Simulation summary

crystal	symmetry	theory	mean atomic volume [Å³ per atom]	measured
Rb2PtTeO5	P21/m	r2SCAN meta-GGA	19.2	-
Ra2InSb2F	P42/mcm	r2SCAN+rVV10	34.4	-
Mn2Ti3SnO12	P-421m	r2SCAN+U	10.3	-
LaTa3W3MoS14	P-6	r2SCAN+rVV10	20.6	-
Mg3ZnO4	C2/m	r2SCAN meta-GGA	9.4	-
Ni3InC	P63/mmc	r2SCAN meta-GGA	11.4	-
Cr3SnN	P-4m2, #115	r2SCAN meta-GGA	13.9	-
Rb3SrIO6	C2/m, #12	r2SCAN meta-GGA	19.2	-
rock-salt lead telluride	Fm-3m, #225	r2SCAN+rVV10	34.2	volume 33.60 Å³/atom (diffraction)
Al3Ge2	P4132, #213	r2SCAN meta-GGA	18.2	-
Lu3As5O12	R3, #146	HSE06 hybrid DFT	14.3	-
double perovskite barium calcium tungstate	Fm-3m, #225	r2SCAN meta-GGA	14.8	Ba2CaWO6 (I4/m): volume 14.81 Å³/atom (diffraction)